- In2AlP2As (space group P-3m1): hybrid DFT (HSE06) enthalpy of formation -0.1 eV per atom
- AlB2-type VB2: mBEEF average volume per atom 8 Å3/atom [experiment: volume = 7.93 Å³/atom (295 K, diffraction)]
- CaAgAl4Ge2 (space group R-3m): hybrid DFT (HSE06) min. optical phonon freq. at Γ (imag. as negative) 68.23 1/cm
- NbGeP (space group P4/nmm): HISS D(E) averaged from about 0.2 eV below to about 0.2 eV above EF 0.198 states/eV per atom, GH 123.5 GPa, modulus of elasticity (Hill average) 302.1 GPa, elastic tensor component C11 343.6 GPa, elastic tensor component C12 96.70 GPa, elastic tensor component C13 78.53 GPa
- zinc blende CdSe, uniaxial [110] strain of +3%, laterally clamped: optB86b-vdW calculated electronic band gap 0.3 eV [experiment: unstrained CdSe (sphalerite, F-43m): band gap = 1.7 eV (300 K, direct)]
- InSe (space group C2/m), -1.5% biaxial strain parallel to (100): rVV10 (remark: doubtful: it relaxed to a cell whose proportions differ from the given one's by over 8%; without LO-TO splitting) maximum zone-center phonon frequency (no LO-TO splitting) 201 1/cm [experiment: unstrained InSe (gamma (layered), R3m): highest zone-centre phonon = 227 cm⁻¹ (Raman)]
- Al6Si5 (space group R-3c): DFT (r2SCAN) electron band mass 0.25 mₑ
- HfTa2N (space group P4/nmm), at 2 GPa: hybrid DFT (HSE06) D(E) averaged from about 0.2 eV below to about 0.2 eV above EF 0.448 states/eV per atom
- BaSrCo3O5 (space group Amm2): hybrid DFT (HSE06) (remark: doubtful: the cell isn't fully relaxed) calculated electronic band gap 0.0 eV
- SrMg5P4 (space group P-3m1): r2SCAN0 calculated Eg^dir 3.671 eV
- PbNbP2O8 (space group C2/m): DFT (r2SCAN) average distance from the Pb site to its 6 nearest neighbors 2.648 Å
- LaNiZn4 (space group P-6m2): hybrid DFT (HSE06) (remark: doubtful: it includes the strain energy of another functional's geometry) enthalpy of formation -0.3 eV per atom
- FeRuRh10 (space group C2/m): DFT-PBEsol (remark: not the ground state) enthalpy of formation 0.0 eV per atom
- ullmannite-type IrBiTe: PET-MAD-S 1.6 (machine-learned potential) average volume per atom 24 Å3/atom
- BaAg2AuZn (space group I4mm): rev-vdW-DF2 average volume per atom 23 Å3/atom
- MnIn (space group P6/mmm): HSE12 magnetic moment 2.1 μ_B/atom